{"compound": "NbHfSi2", "space_group": "Pmmn", "method": "PET-OMAD-S (machine-learned potential)", "remark": "without LO-TO splitting", "highest zone-center phonon [cm⁻¹]": 380}
{"compound": "CaPCl", "space_group": "I4mm", "method": "optB88-vdW", "remark": "without LO-TO splitting", "highest zone-center phonon [cm⁻¹]": 316}
{"compound": "RbOH", "space_group": "Cmcm", "system": "(001) biaxial strain, ε = -2%", "method": "PBE", "remark": "without LO-TO splitting", "highest zone-center phonon [cm⁻¹]": 3708}
{"compound": "Ba6GaN5", "space_group": "P63/mcm", "method": "MACE-MPA-0 (machine-learned potential)", "remark": "without LO-TO splitting", "highest zone-center phonon [cm⁻¹]": 493}
{"compound": "LiCaMg2", "space_group": "P4/mmm", "system": "(001) biaxial strain, ε = +1.2%", "method": "MACE-MPA-0 (machine-learned potential)", "remark": "without LO-TO splitting", "highest zone-center phonon [cm⁻¹]": 291}
{"compound": "PbGeSSe", "space_group": "Pmm2", "method": "PET-OMat-S (machine-learned potential)", "remark": "without LO-TO splitting", "highest zone-center phonon [cm⁻¹]": 229}
{"compound": "half-Heusler TaFeSb", "method": "MACE-MPA-0+D3(BJ) (machine-learned potential)", "remark": "without LO-TO splitting", "highest zone-center phonon [cm⁻¹]": 207}
{"compound": "geikielite (MgTiO3)", "space_group": "R-3", "method": "MACE-MPA-0 (machine-learned potential)", "remark": "without LO-TO splitting", "highest zone-center phonon [cm⁻¹]": 698, "experimental value": "highest zone-centre phonon 714 cm⁻¹ (powder, 293 K, Raman spectroscopy)"}
{"compound": "BN", "space_group": "P-6m2", "system": "+1% biaxial strain in the (0001) plane", "method": "GFN1-xTB (tight binding)", "remark": "without LO-TO splitting", "highest zone-center phonon [cm⁻¹]": 1196, "experimental value": "unstrained BN (hexagonal, AA' stacking, P63/mmc): highest zone-centre phonon 1366 cm⁻¹ (Raman spectroscopy)"}
{"compound": "ordered PbZr0.5Hf0.5O3", "space_group": "P4/mmm", "method": "SevenNet-0 (machine-learned potential)", "remark": "without LO-TO splitting", "highest zone-center phonon [cm⁻¹]": 737}
{"compound": "rock-salt ScN", "space_group": "Fm-3m", "system": "+4.5% biaxial strain in the (001) plane", "method": "SevenNet-0 (machine-learned potential)", "remark": "without LO-TO splitting", "highest zone-center phonon [cm⁻¹]": 286, "experimental value": "ScN (Fm-3m): highest zone-centre phonon 340.7 cm⁻¹ (film, spectroscopic ellipsometry)"}
{"compound": "Ni2GeSi", "space_group": "Pmn21", "method": "MACE-MPA-0 (machine-learned potential)", "remark": "without LO-TO splitting", "highest zone-center phonon [cm⁻¹]": 355}
{"compound": "Pb3ZrNb2O9", "space_group": "Pmm2", "method": "SevenNet-l3i5 (machine-learned potential)", "remark": "without LO-TO splitting", "highest zone-center phonon [cm⁻¹]": 573}
{"compound": "NaAg4I5", "space_group": "C2/m", "method": "GFN1-xTB (tight binding)", "remark": "without LO-TO splitting", "highest zone-center phonon [cm⁻¹]": 169}
{"compound": "InNbC2", "space_group": "P63mc", "method": "RPBE", "remark": "without LO-TO splitting", "highest zone-center phonon [cm⁻¹]": 802}
{"compound": "alpha-PbO2-type TiO2", "method": "PBEsol", "remark": "without LO-TO splitting", "highest zone-center phonon [cm⁻¹]": 804, "experimental value": "TiO2 (rutile, P42/mnm): highest zone-centre phonon 826 cm⁻¹ (B2g, highest Raman-active mode)"}
{"compound": "NbMo3N4", "space_group": "P-6m2", "method": "PBEsol", "remark": "without LO-TO splitting", "highest zone-center phonon [cm⁻¹]": 620}
{"compound": "rutile-type VF2", "system": "(001) biaxial strain, ε = +1%", "method": "PBE", "remark": "without LO-TO splitting", "highest zone-center phonon [cm⁻¹]": 444}
{"compound": "ordered Ga0.5Al0.5P", "space_group": "P3m1", "system": "P = 4 GPa", "method": "r2SCAN", "remark": "without LO-TO splitting", "highest zone-center phonon [cm⁻¹]": 476}
{"compound": "Sn3Al", "space_group": "P4/mmm", "method": "PBE", "remark": "doubtful; without LO-TO splitting", "highest zone-center phonon [cm⁻¹]": 173}
{"compound": "PbSi3C4", "space_group": "Cm", "method": "PBEsol", "remark": "without LO-TO splitting", "highest zone-center phonon [cm⁻¹]": 845}
{"compound": "rock-salt LiCl", "system": "(110) biaxial strain, ε = +3%", "method": "r2SCAN", "remark": "without LO-TO splitting", "highest zone-center phonon [cm⁻¹]": 180, "experimental value": "LiCl (Fm-3m): highest zone-centre phonon 201 cm⁻¹ (film, far-infrared transmission)"}
{"compound": "TlNbC2", "space_group": "P63mc", "method": "PBE", "remark": "without LO-TO splitting", "highest zone-center phonon [cm⁻¹]": 758}
{"compound": "cubic PbZrO3", "space_group": "Pm-3m", "system": "at 6 GPa", "method": "PET-OMat-S (machine-learned potential)", "remark": "without LO-TO splitting", "highest zone-center phonon [cm⁻¹]": 567}
{"compound": "MoP", "space_group": "P-6m2", "system": "-2.4% biaxial strain in the (0001) plane", "method": "PBEsol", "remark": "without LO-TO splitting", "highest zone-center phonon [cm⁻¹]": 432, "experimental value": "unstrained MoP (P-6m2): highest zone-centre phonon 409 cm⁻¹ (single crystal, Raman at room temperature)"}
{"compound": "Mg4AsBr5", "space_group": "P-62m", "method": "SevenNet-l3i5 (machine-learned potential)", "remark": "without LO-TO splitting", "highest zone-center phonon [cm⁻¹]": 302}
{"compound": "MgScGaSnN4", "space_group": "Pm", "system": "(100) biaxial strain, ε = +2.4%", "method": "PBEsol", "remark": "without LO-TO splitting", "highest zone-center phonon [cm⁻¹]": 669}
{"compound": "Cu3TeS3Cl", "space_group": "R3m", "system": "+1% biaxial strain in the (0001) plane", "method": "PBEsol", "remark": "without LO-TO splitting", "highest zone-center phonon [cm⁻¹]": 343, "experimental value": "unstrained Cu3TeS3Cl (R3m): highest zone-centre phonon 359 cm⁻¹ (powder, Raman)"}
{"compound": "FeAsCl", "space_group": "Pmn21", "system": "P = 7.5 GPa", "method": "PBE", "remark": "without LO-TO splitting", "highest zone-center phonon [cm⁻¹]": 392}
{"compound": "Sn5ZnSe6", "space_group": "R3", "method": "PBE", "remark": "without LO-TO splitting", "highest zone-center phonon [cm⁻¹]": 157}
{"compound": "ZrWC2", "space_group": "P-6m2", "system": "(0001) biaxial strain, ε = +2%", "method": "PET-OMat-S (machine-learned potential)", "remark": "without LO-TO splitting", "highest zone-center phonon [cm⁻¹]": 652}
{"compound": "SnMoS4", "space_group": "P-6m2", "system": "+3% [0001] uniaxial strain", "method": "PET-OMat-S+D3(BJ) (machine-learned potential)", "remark": "without LO-TO splitting", "highest zone-center phonon [cm⁻¹]": 414}